TaNbO5 (Cm) by DFT (PBEsol) → average volume per atom 13.8 Å³ per atom
Na9SbP2 (Immm) by DFT (PBEsol) → average volume per atom 22.4 Å³ per atom
Li2AuP (P63/mmc) by PET-OMat-S (machine-learned potential) → average volume per atom 15.4 Å³ per atom
BiSbSe3 (C2/m) by PBE+D3(BJ) → average volume per atom 26.6 Å³ per atom
Sb2SeTe2 (R3m) by PBE+D3(BJ) → average volume per atom 29.5 Å³ per atom [experimental value: Sb2SeTe2 (R-3m): volume = 30.32 Å³/atom (302 K, diffraction)]
SnGeSTe (Cm) by DFT (PBE) → average volume per atom 27.0 Å³ per atom
zinc-blende CdS (F-43m) by PBE+D3(BJ) → average volume per atom 24.9 Å³ per atom [experimental value: volume = 24.81 Å³/atom (diffraction)]
Ba2N (R-3m) by PET-OMAD-S (machine-learned potential) → average volume per atom 34.7 Å³ per atom [experimental value: volume = 35.03 Å³/atom (293 K, diffraction)]
Mg3Cu2Ag3 (C222) by PET-OMAD-S (machine-learned potential) → average volume per atom 15.9 Å³ per atom
YNi2B2C (I4/mmm) by CHGNet 0.3.0 (machine-learned potential) → average volume per atom 10.9 Å³ per atom
LaIr3B2 (P6/mmm) by DFT (r2SCAN) → average volume per atom 13.9 Å³ per atom [experimental value: volume = 13.82 Å³/atom (diffraction)]
Hg2Zn3Te2SSe2 (Cm) by DFT (PBE) → average volume per atom 28.0 Å³ per atom
Rb2Pb2Cl3IBr2 (Pmm2) by DFT (PBEsol) → average volume per atom 39.2 Å³ per atom
Cd3Hg2S2Te3 (Cm) by SevenNet-0 (machine-learned potential) → average volume per atom 32.3 Å³ per atom
MgCdS2 (R3m) by PET-OMat-S (machine-learned potential) → average volume per atom 24.6 Å³ per atom
Mn3Zn2Al (P4/mmm) by DFT (PBE) → average volume per atom 13.4 Å³ per atom
La3AgSiS7 (P63) by PET-MAD-S 1.6+D3(BJ) (machine-learned potential) → average volume per atom 22.5 Å³ per atom [experimental value: volume = 22.67 Å³/atom (293 K, diffraction)]
Pb2GeSiO8 (I-4) by MACE-MPA-0+D3(BJ) (machine-learned potential) → average volume per atom 11.2 Å³ per atom
BaZnO2 (P3121) by rigid-ion Morse (force field) → average volume per atom 17.1 Å³ per atom [experimental value: volume = 17.00 Å³/atom (diffraction)]
Li2VAlO4 (Pmmn) by DFT (PBEsol) → average volume per atom 9.7 Å³ per atom
C54 TiSi2 by PET-MAD-S 1.6 (machine-learned potential) → average volume per atom 13.9 Å³ per atom [experimental value: volume = 14.14 Å³/atom (diffraction)]
Sn3Si (P-4m2) by PET-OMAD-S (machine-learned potential) → average volume per atom 30.6 Å³ per atom
Ni3N (P6322) by MACE-MPA-0 (machine-learned potential) → average volume per atom 9.6 Å³ per atom
CdZn3O4 (Pm) by DFT (PBEsol) → average volume per atom 12.7 Å³ per atom
NbRh (P4/mmm) by DFT (PBEsol) → average volume per atom 15.3 Å³ per atom [experimental value: volume = 15.38 Å³/atom (diffraction)]
Na4ClF3 (Pm-3m) by MACE-MPA-0 (machine-learned potential) → average volume per atom 16.5 Å³ per atom
Hg8SSeTe6 (Pmm2) by DFT (PBE) → average volume per atom 34.8 Å³ per atom
Pb5S3SeTe (R3m) by DFT (PBEsol) → average volume per atom 27.6 Å³ per atom
CsRbTeSe4 (Cm) by SevenNet-0 (machine-learned potential) (remark: doubtful: it relaxed to a cell whose proportions differ from the given one's by over 8%) → average volume per atom 37.2 Å³ per atom
SrPbHf2Si6O18 (P312) by DFT (r2SCAN) → average volume per atom 13.6 Å³ per atom
Ga2PSb (I-42d) by r²SCAN+D3(BJ)-ATM → average volume per atom 23.8 Å³ per atom
TiMoN (Imma) by PET-OMat-S (machine-learned potential) → average volume per atom 12.1 Å³ per atom